Experimentally, CdSe (P63mc) has a volume of 28.05 Å³/atom (diffraction). When CdSe (cadmium selenide) [Fm3̄m] is calculated with RPBE, the average volume per atom is 24.9 Å³ per atom.

When Ti2NbTaSi4 [Pmmm] is calculated with DFT-PBE, the calculated density is 6.519 g/cm³, the average nearest-neighbor distance is 2.581 angstrom, the lattice constant a is 3.578 angstrom, the lattice parameter b is 4.553 angstrom, the length of lattice vector c is 7.535 angstrom and the mean distance between the tantalum site and the 12 closest atoms is 2.838 angstrom.

We ran DFT-HSE06 on SrTi₂SnO₆ (strontium titanium tin oxide) [P4/mmm] (under 4.5 GPa pressure) and found that its calculated band-gap energy is 2.52 eV.

When CaCdC₂O₆ [R3̄] ((101̄0)-plane biaxial strain: +1.5%, cell clamped out of plane) is calculated with DFT-PBEsol, the strain-induced change in total energy is 2.605 meV per atom and the average in-plane stress (σ_xx + σ_yy)/2 (tensile > 0) is 2.746 GPa.

When MoSiO4 [Cmmm] is calculated with DFT-PBE, the average volume per atom is 9.6 Å³ per atom.

When Cd2HgS2Te [P3m1] is calculated with PET-OMAD-S (machine-learned potential), the bulk elastic modulus is 51 GPa.

We ran PET-OMat-S (machine-learned potential) on InGaSb₂ (indium gallium antimonide) [C222] and found that its average volume per atom is 26.3 Å³ per atom.

When MnPtAgSn intermetallic [F4̄3m] is calculated with DFT (LDA), the E_f is -0.01 eV/atom.

We ran DFT-PBE on RbKLa₂Te₄ (rubidium potassium lanthanum telluride) [C2/m] (uniaxial [001] strain of +1%) and found that its average volume per atom is 40.9 Å³ per atom.

When CdMnTe₂ (cadmium manganese telluride) [P3m1] is calculated with DFT-PBE (remark: not the ground state), the net magnetic moment μ is 1.25 Bohr magnetons per atom.

We ran DFT-r2SCAN on TiGe (titanium germanide) [Fm3̄m] (remark: without LO-TO splitting) and found that its maximum zone-center phonon frequency (no LO-TO splitting) is 290 1/cm.

We ran DFT-PBEsol on CoAg [P-6m2] (-3% biaxial strain in the (11-20) plane) and found that its D(E) averaged from about 0.2 eV below to about 0.2 eV above E_F is 1.193 states/eV per atom, its ⟨v_F⟩ is 2.839 10⁵ m/s, its DOS spin polarization near E_F is -75.36 %, its maximum atom-resolved spin moment is 1.727 Bohr magnetons and its average in-plane stress (σ_xx + σ_yy)/2 (tensile > 0) is -6.186 GPa.

When MgCdZnO₃ (magnesium cadmium zinc oxide) [Cm] is calculated with DFT (LDA), the directional harmonic mean hole mass ⟨1/m_h*⟩⁻¹ is 0.469 m_0.

We ran DFT (LDA) on HfZrS2Se2 [Pm] (remark: without LO-TO splitting) and found that its maximum zone-center phonon frequency (no LO-TO splitting) is 313 1/cm.

We ran DFT-PBEsol on GeC₅ [P3m1] and found that its lattice constant a is 2.767 angstrom, its length of lattice vector c is 6.888 angstrom, its calculated density is 4.826 g/cm³, its average nearest-neighbor distance is 1.591 angstrom, its shortest C nearest-neighbour distance is 1.501 angstrom and its longest C bond length in the first coordination shell is 1.679 angstrom.

We ran EAM (force field) on WMo intermetallic [Cmme] (+1% (010) biaxial strain) and found that its average volume per atom is 16.0 Å³ per atom.

When LiNbO3 [C2/m] (+0.8% uniaxial strain along [010]) is calculated with DFT (LDA), the strain-induced change in total energy is 0.364 meV per atom and the tension-positive uniaxial stress is 1.317 GPa.

When Ge₃SiO₈ [C2/m] (uniaxial [100] strain of +0.75%) is calculated with DFT-PBEsol, the directional harmonic mean hole mass ⟨1/m_h*⟩⁻¹ is 1.293 m_0, the strain-induced change in total energy is 0.320 meV per atom and the tension-positive uniaxial stress is 1.577 GPa.

We ran HSE06@PBE on NaCdBO₃ [C2/c] and found that its calculated band-gap energy is 3.80 eV.

We ran DFT-PBE on CsICl₂ (caesium dichloroiodide) [R3̄m] (strained +4.5% in shear between [0001] and [11̄00]) and found that its strain-induced change in total energy is 1.080 meV per atom and its τ_shear is 0.195 GPa.

We ran rev-vdW-DF2 on Ge₄SSe₃ [Pm] (+3.6% (001) biaxial strain) and found that its longest Se bond length in the first coordination shell is 2.635 angstrom and its out-of-plane strain ε_⊥ for the (001) orientation is -1.580 %.

We ran DFT-PBEsol on Ca2Ge [P63/mmc] (at 2 GPa) and found that its lattice constant a is 5.015 angstrom, its length of lattice vector c is 6.771 angstrom, its calculated density is 3.441 g/cm³, its average nearest-neighbor distance is 3.048 angstrom, its shortest Ca nearest-neighbour distance is 2.895 angstrom and its longest Ca bond length in the first coordination shell is 3.386 angstrom.

We ran DFT-PBEsol on a 2D sheet of WSSe (remark: doubtful: it includes the strain energy of another functional's geometry) and found that its E_f is -0.58 eV/atom.

When antifluorite Rh₂As is calculated with MACE-MPA-0 (machine-learned potential), the average volume per atom is 15.5 Å³ per atom.